Sr2Ir4CuSb3 (P-4m2) by DFT (r2SCAN) -> cell volume per atom 20.9 Å³/atom
EuAg2Si2 (Fmmm) by MACE-MPA-0 (machine-learned potential) -> cell volume per atom 19.9 Å³/atom; vs measured: EuAg2Si2 (I4/mmm): volume 19.37 Å³/atom (diffraction)
CaSn2S5 (P-1) by hybrid DFT (HSE06) -> cell volume per atom 24.5 Å³/atom
Na2GaAlO4 (I-4) by CAM-B3LYP -> cell volume per atom 12.6 Å³/atom
AgHgSCl (Pmma) by BEEF-vdW -> cell volume per atom 28.0 Å³/atom
V3Rh7 (C2/m) by DFT (r2SCAN) -> cell volume per atom 13.5 Å³/atom
BaBi2F12 (P-1) by SevenNet-l3i5+D3(BJ) (machine-learned potential) -> cell volume per atom 15.9 Å³/atom
HfVS2Se2 (Cm) by r2SCAN+D3(BJ)-ATM -> cell volume per atom 21.7 Å³/atom